Simulation summary

Mo2RhNi (110) (Pmmm, #47), 4.4 Å film | HSE06 | calculated Eg 0.00 eV
ThNF (R-3m), (10-10) surface, 5.7 Å film | r2SCAN+SOC | calculated Eg 0.88 eV; vs measured: bulk ThNF (R-3m): band gap 3.0 eV (approximate experimental value)
CsCl-type LaIn | HISS | calculated Eg 0.00 eV
HfMoS2TeSe (Imm2, #44) | HSE06 | calculated Eg 0.00 eV
Cu3Sn2Bi (10-10) (P63/mmc, #194), 7.3 Å film | r2SCAN+SOC | calculated Eg 0.00 eV
In4TeSe2S (Pm) | rev-vdW-DF2 | calculated Eg 0.24 eV
hexagonal LaH3O3 (0001), 3.8 Å film | HSE06 | calculated Eg 5.87 eV
TiCoAl (Cmcm), (001) surface, 10.0 Å film | PBEsol | calculated Eg 0.00 eV